{"formula": "CaMg3La2", "sg": "P4/mmm", "case": "on the lattice of SrMg3La2", "xc": "PBEsol+SOC", "theoretical band gap [eV]": 0.0}
{"formula": "MgCdTe2", "sg": "R3m", "xc": "r2SCAN0", "theoretical band gap [eV]": 3.1}
{"formula": "MgNiP", "sg": "I4/mmm", "xc": "r2SCAN", "theoretical band gap [eV]": 0.0}
{"formula": "TiGeSi", "sg": "Cmmm", "xc": "HISS+SOC", "theoretical band gap [eV]": 0.0}
{"formula": "gamma-copper(I) bromide", "xc": "r2SCANh", "theoretical band gap [eV]": 1.7, "experiment": "band gap = 3.05 eV (zinc blende, 298 K)"}
{"formula": "CoAuIn", "sg": "Imma", "xc": "PBEsol", "theoretical band gap [eV]": 0.0}
{"formula": "La2W4Pb3SiC2", "sg": "I4mm", "xc": "HISS", "theoretical band gap [eV]": 0.0}
{"formula": "ordered Mg0.2Zn0.8S", "sg": "I-4m2", "xc": "HSE06", "theoretical band gap [eV]": 3.5}
{"formula": "Zr3Ir2In3", "sg": "P-62m", "xc": "vdW-DF-cx", "theoretical band gap [eV]": 0.0}
{"formula": "DyMn2GeSi", "sg": "I4mm", "xc": "r2SCAN", "theoretical band gap [eV]": 0.0}
{"formula": "TiAs2O6H2", "sg": "P-3", "xc": "HSE06+D3(BJ)", "theoretical band gap [eV]": 4.5}
{"formula": "SrBr2", "sg": "Pnma", "xc": "DD-RSH-CAM", "theoretical band gap [eV]": 7.3}
{"formula": "V2W3", "sg": "R-3m", "xc": "HSE06", "theoretical band gap [eV]": 0.0}
{"formula": "KLi2VO4", "sg": "I-42m", "xc": "r2SCAN0", "theoretical band gap [eV]": 6.7}
{"formula": "InGa2P3", "sg": "I-4m2", "case": "at 2 GPa", "xc": "HSE06", "theoretical band gap [eV]": 2.2}
{"formula": "CsAuCdSe2", "sg": "Cmme", "case": "+1.5% biaxial strain parallel to (001)", "xc": "RS-DDH", "theoretical band gap [eV]": 3.1}
{"formula": "Ba3Au2Zn2As4", "sg": "P-3m1", "case": "+3% uniaxial strain along [1-100], other dimensions held", "xc": "BEEF-vdW", "theoretical band gap [eV]": 0.0}
{"formula": "NiSc2S4", "sg": "C2/m", "xc": "rVV10", "remark": "not the ground state", "theoretical band gap [eV]": 0.6}
{"formula": "ordered Sr0.75Ba0.25S", "sg": "Cmmm", "xc": "GLLB-SC", "theoretical band gap [eV]": 4.8}
{"formula": "ZrCoNiSi2", "sg": "I-4m2", "case": "-2% uniaxial strain along [001]", "xc": "LAK", "theoretical band gap [eV]": 0.0}
{"formula": "Fr2Ga2P2O", "sg": "C2/m", "xc": "r2SCAN", "theoretical band gap [eV]": 1.4}
{"formula": "RbCdBiF6", "sg": "P312", "case": "fixed RbHgBiF6 cell", "xc": "r2SCAN", "theoretical band gap [eV]": 4.9}
{"formula": "diindium pentatelluride (In2Te5)", "sg": "C2/m", "case": "under uniaxial strain of +0.75% in the [010] direction", "xc": "MS0", "theoretical band gap [eV]": 0.8}
{"formula": "α-VIr", "sg": "Cmmm", "case": "under uniaxial strain of -2.4% in the [010] direction", "xc": "HSE06", "theoretical band gap [eV]": 0.0}
{"formula": "CdPb3SeTe3", "sg": "R3m", "xc": "r2SCAN0", "theoretical band gap [eV]": 1.6}
{"formula": "scrutinyite-type tin dioxide", "xc": "HSE06", "theoretical band gap [eV]": 3.2, "experiment": "SnO2 (Pbcn): band gap = 3.74 eV (film, optical transmission)"}
{"formula": "Ba2CdWO6", "sg": "I4/m", "case": "external pressure of 2 GPa", "xc": "HSE06", "theoretical band gap [eV]": 4.7}
{"formula": "MoGe2C3", "sg": "P3m1", "xc": "r2SCAN", "theoretical band gap [eV]": 0.0}
{"formula": "LaYPtZn", "sg": "Amm2", "xc": "HSE06", "theoretical band gap [eV]": 0.0}
{"formula": "Hf8In", "sg": "I4/mmm", "xc": "LDA", "theoretical band gap [eV]": 0.0}
{"formula": "Cs2LaBiS4", "sg": "P2/m", "case": "fixed Cs2LaBiSe4 cell", "xc": "r2SCAN", "theoretical band gap [eV]": 2.1}
{"formula": "ordered Cd0.25Zn0.75Te", "sg": "Pmm2", "xc": "sX-LDA", "theoretical band gap [eV]": 1.7}